| formula | symmetry | method | remark | E_f [eV/atom] | experimental value |
|---|---|---|---|---|---|
| alpha-KHF2 | I4/mcm | BEEF-vdW, with its ensemble's spread | - | -2.3 | formation enthalpy -219.98 kcal/mol (298 K) |
| OsO4 | C2/c | DFT (PBE) | - | -1.0 | formation enthalpy -393.98 kJ/mol, or -0.81667 eV/atom (298 K) |
| AlB2-type ScB2 | P6/mmm | B3LYP | - | -0.9 | formation enthalpy -307 kJ/mol (AlB2 type, solution calorimetry) |
| Zr5Pb3 | P63/mcm | r2SCAN-L | - | -0.3 | formation enthalpy -404.8 kJ/mol (high-temperature direct synthesis calorimetry) |
| pyrite-type OsTe2 | - | r2SCAN-L | - | -0.1 | - |
| AuCu3-type YPd3 | - | r2SCAN+D4 | - | -0.9 | formation enthalpy -316 kJ/mol (direct synthesis calorimetry) |
| covellite CuS | P63/mmc | r2SCAN-L | - | -0.3 | formation enthalpy -53 kJ/mol (hexagonal) |
| orthorhombic BaFe2Se3 | Pnma | hybrid DFT (HSE06) | - | -1.2 | - |
| blue bronze K3Mo10O30 | - | DFT (PBE) | - | -2.0 | - |
| cubic Laves phase LaAl2 | - | revTPSS | - | -0.5 | formation enthalpy -151 kJ/mol (cubic, 298 K) |
| pyrochlore La2Zr2O7 | - | DFT (r2SCAN) | - | -3.8 | formation enthalpy -4102 kJ/mol (powder, 298 K, high-temperature oxide melt drop solution calorimetry) |
| SmPd2Al3 | P6/mmm | DFT (LDA) | - | -0.9 | - |
| monoclinic BaGa2Ge2O8 | P2_1/c | r2SCAN0 | - | -2.3 | - |
| vacancy-ordered double perovskite Cs2TeBr6 | Fm-3m | hybrid DFT (HSE06) | - | -1.2 | - |
| tetragonal BiOCl | P4/nmm | BLYP | it relaxed far from the starting structure | -1.2 | formation enthalpy -366.9 kJ/mol (298.15 K) |
| langasite-type Sr3Ga3TaSi2O14 | - | DFT (r2SCAN) | - | -2.9 | - |
| orthorhombic Cr7C3 | Pnma | vdW-DF-cx | - | -0.2 | formation enthalpy -149.2 kJ/mol (298 K, adiabatic oxygen combustion calorimetry) |
| RuSe2 | Pa-3 | PBE0 | - | -0.7 | formation enthalpy -161.5 kJ/mol (pyrite type, 298 K) |
| monoclinic ZnAs2 | P2_1/c | r2SCAN-L | - | -0.2 | formation enthalpy -73.61 kJ/mol, or -0.2543 eV/atom (emf of a molten-salt cell) |
| orthorhombic KCN | Pmmn | MACE-MPA-0 (a learned potential that was trained on PBE), at its own relaxed structure and not DFT's | - | -0.2 | KCN (Fm-3m): formation enthalpy -113 kJ/mol (298 K) |
| vysotskite (PdS) | - | BEEF-vdW | - | -0.3 | formation enthalpy -18 kcal/mol (298 K) |
| orthorhombic NaIn(TeO3)2 | Pbca | hybrid DFT (HSE06) | - | -1.3 | - |
| rhombohedral Sb2Te3 | R-3m | vdW-DF-cx | - | -0.1 | formation enthalpy -0.117 eV/atom (rhombohedral, 298 K) |
| tetragonal Cs2Hg6S7 | P4_2nm | r2SCAN, corrected for spin-orbit coupling | - | -0.5 | - |
| orthorhombic CaSiN2 | - | revPBE | - | -1.1 | - |
| strontiofluorite (SrF2) | - | r2SCANh | - | -4.3 | formation enthalpy -1215 kJ/mol (298 K) |
| tetragonal LuAu2 | I4/mmm | SCAN | - | -1.1 | - |
| monoclinic AlVTe2O8 | P2_1/c | r2SCAN, corrected for spin-orbit coupling | - | -2.0 | - |
| Mn15Si26 | I-42d | vdW-DF-cx | - | -0.5 | - |
| monoclinic Bi7O5F11 | C2 | optB86b-vdW | - | -2.2 | - |
| orthorhombic PbBiO2Cl | Cmcm | r2SCAN+D3 | - | -1.5 | - |
| HgF | I4/mmm | r2SCAN+D3 | - | -1.4 | formation enthalpy -492 kJ/mol for Hg2F2 (tetragonal, 298 K) |